First-principles data

DFT-PBEsol gives Al$_{3}$GaNb$_{2}$ (R$\bar{3}$m) a lowest optical phonon frequency at Γ (imaginary shown as negative) of 89.11 cm-1.
Experimentally, KGaO2 (Pbca) has a volume of 15.07 Å³/atom (diffraction). DFT-r2SCAN predicts that KGaO2 (P63/mmc) has a mean atomic volume of 12 A^3/atom.
DFT-PBEsol gives Hg3SSe2 (P3m1) (at 8 GPa) a mean atomic volume of 25 A^3/atom.
TM predicts that ZnAuPdZr (F$\bar{4}$3m) has a density of states within about 0.2 eV of the Fermi energy of 0.625 states/eV per atom and an average band velocity magnitude at E$_{F}$ of 4.917 10⁵ m/s.
RPA@r2SCAN predicts that AlAuTi (P$\bar{6}$m2) has an E$_{form}$ of -0.5 eV/atom.
DFT-PBEsol predicts that InKCl$_{3}$ (R3) ((0001) in-plane biaxial strain of -0.5%) has a mean atomic volume of 31 A^3/atom.
DFT-PBEsol gives GaIn$_{3}$P$_{2}$Sb$_{2}$ (Pmm2) (remark: without LO-TO splitting) a highest phonon wavenumber at q = 0 (without LO–TO splitting) of 299 cm-1.
HSE06+D3(BJ) predicts that Sb$_{2}$Se$_{2}$Te (R3m) (uniaxial strain ∥ [0001]: -3%, transverse dimensions constant) has a calculated band gap E$_{g}$ of 0.3 eV.
DFT-HSE06 predicts that Li$_{5}$RbH$_{4}$At$_{2}$ (C222) has a calculated E$_{g}$ (direct) of 4.300 eV and a harmonic average of the effective mass of holes over crystal directions of 1.178 m0.
DFT (LDA) gives SnCuSb$_{2}$ (Cmmm) (remark: without LO-TO splitting) a highest phonon wavenumber at q = 0 (without LO–TO splitting) of 212 cm-1.
DFT-PBEsol predicts that Au$_{5}$Nb (Cmmm) has a shear modulus (VRH average) of 33.06 GPa, a VRH Young's modulus of 93.44 GPa, a Poisson's ratio (Hill) of 0.413, a polycrystalline longitudinal sound velocity of 3.583 km s⁻¹, a polycrystalline transverse sound velocity of 1.378 km s⁻¹ and a Debye temperature from elastic constants of 180.5 K.
DFT-PBEsol predicts that Rh$_{2}$MoW (P4/mmm) (remark: without LO-TO splitting) has a highest phonon wavenumber at q = 0 (without LO–TO splitting) of 223 cm-1.
DFT (LDA) gives Ca2MgZnGa4Al2 (C222) a density of states within about 0.4 eV of the Fermi energy of 0.246 states/eV per atom and a CaMgGa$_{2}$Al–CaZnGa$_{2}$Al mixing energy (I$\bar{4}$m2 endmembers as reference) of 5.903 meV atom⁻¹.
Experiment gives MoTe2 (P63/mmc) at ambient pressure a volume of 24.96 Å³/atom (diffraction). rev-vdW-DF2 gives 3R-molybdenum(IV) telluride (P = 6 GPa) a mean atomic volume of 23 A^3/atom.
OFR2 gives AlPd (Pm$\bar{3}$m) (same cell size and shape as PdCu) a density of states within about 0.2 eV of the Fermi energy of 0.300 states/eV per atom and an average band velocity magnitude at E$_{F}$ of 10.62 10⁵ m/s.
MS2 gives BeCd3TeSe3 (R3m) (remark: doubtful) a harmonic average of the effective mass of holes over crystal directions of 0.351 m0.
EAM (force field) predicts that AlCuCo$_{2}$ (I4/mmm) (remark: without LO-TO splitting) has a highest phonon wavenumber at q = 0 (without LO–TO splitting) of 321 cm-1.
r2SCAN+D3(BJ)-ATM predicts that NbCs$_{2}$OF$_{5}$ (I4mm) has a lowest optical phonon frequency at Γ (imaginary shown as negative) of 40.01 cm-1, an average ε$_{∞}$ of 2.206, an orientationally averaged refractive index in the long-wavelength limit of 1.485 and a birefringence n$_{∥}$ − n$_{⊥}$ relative to the optic axis of 0.038.
DFT-PBEsol predicts that PdB (P4/nmm) has a ρ(300 K) of 11 micro-ohm cm.
PET-MAD-S 1.6 (machine-learned potential) gives zinc-blende ZnS ((111) in-plane biaxial strain of -3%) an E$_{strained}$ − E$_{unstrained}$ of 17.60 meV atom⁻¹ and a half-trace of the in-plane stress tensor (compression negative) of -5.003 GPa.
DFT-PBEsol gives W$_{2}$VTi (P4/mmm) a lowest optical phonon frequency at Γ (imaginary shown as negative) of 100.3 cm-1, a phonon resistivity ρ$_{ph}$ perpendicular to c at T = 300 K of 14.24 micro-ohm cm, a phonon contribution to the c-axis resistivity at 300 K of 16.35 micro-ohm cm, a λ of 0.813 and an electronic mean free path at T = 300 K of 3.825 nm.
SevenNet-0 (machine-learned potential) predicts that Ni$_{4}$RhW (F$\bar{4}$3m) has a mean atomic volume of 12 A^3/atom.
DFT-r2SCAN predicts that TeAsCl (P3m1) has a harmonic average of the effective mass of holes over crystal directions of 0.857 m0.
DFT-r2SCAN predicts that TaLi$_{3}$Se$_{4}$ (P$\bar{4}$3m) has an E$_{form}$ of -1.2 eV/atom.